Computed values

Mg3HgTe4 [P-43m] / HSEsol / heat of formation: -0.8 eV atom⁻¹
Mo4Nb3Ti2 [P-3m1] / r2SCAN / heat of formation: -0.1 eV atom⁻¹
wolframite-type zinc molybdate / r2SCAN+rVV10 / heat of formation: -2.0 eV atom⁻¹ [experiment: ZnMoO4 (P-1): formation enthalpy = -1139.7 kJ/mol]
F6GaV [R-3] / r2SCAN+U / heat of formation: -3.1 eV atom⁻¹
Ba2Rh12Sb7 [P-6] / r2SCAN / heat of formation: -0.5 eV atom⁻¹
BaAg3Al5 [Cmcm] / revTPSS / heat of formation: -0.1 eV atom⁻¹
Pt3Ti2 [Cmcm] / r2SCAN / heat of formation: -1.0 eV atom⁻¹
CdCu2GeSe3Te [Cm] / r2SCAN+rVV10 / heat of formation: -0.3 eV atom⁻¹
Al2AsSb [I-42d] / HSEsol / heat of formation: -0.4 eV atom⁻¹
S3Sc4 [Cmmm] / r2SCAN / heat of formation: -1.8 eV atom⁻¹
BaLaNaO6W [Pnnn] / HSE06 / heat of formation: -2.7 eV atom⁻¹
FeMgO6Si2 [C2/c] / r2SCAN+U / heat of formation: -2.8 eV atom⁻¹ [experiment: FeMgO6Si2 (hypersthene, Pbca): formation enthalpy = -658.6 kcal/mol]
CdIn2GeP4 [I-42m] / r2SCAN+rVV10 / heat of formation: -0.2 eV atom⁻¹
TiNiSi-type LaPdSn / r2SCAN / heat of formation: -1.0 eV atom⁻¹
Cu2RhZr [I4/mmm] / r2SCAN+rVV10 / heat of formation: -0.4 eV atom⁻¹
Al2Ca6O [C2/m] / r2SCAN / heat of formation: -0.8 eV atom⁻¹
LuMn2O5 [Pbam] / r2SCAN / heat of formation: -2.7 eV atom⁻¹
CoF6Ru [R-3] / r2SCAN / heat of formation: -2.1 eV atom⁻¹
Ga3O3(AsO4) [R3m] / r2SCAN / heat of formation: -1.8 eV atom⁻¹
β-diniobium nitride [P-31m] / r2SCAN+rVV10 / heat of formation: -1.1 eV atom⁻¹ [experiment: formation enthalpy = -255.6 kJ/mol, or -0.8832 eV/atom (298.15 K, combustion bomb calorimetry)]
Co2Fe2Ge [R-3m] / r2SCAN / heat of formation: -0.1 eV atom⁻¹
AgBaIn6 [P4/mmm] / r2SCAN / heat of formation: -0.4 eV atom⁻¹
Ga4O11Y4 [P1] / r2SCAN / heat of formation: -2.9 eV atom⁻¹
LaV3O9 [P21/m] / HSE06 / heat of formation: -2.7 eV atom⁻¹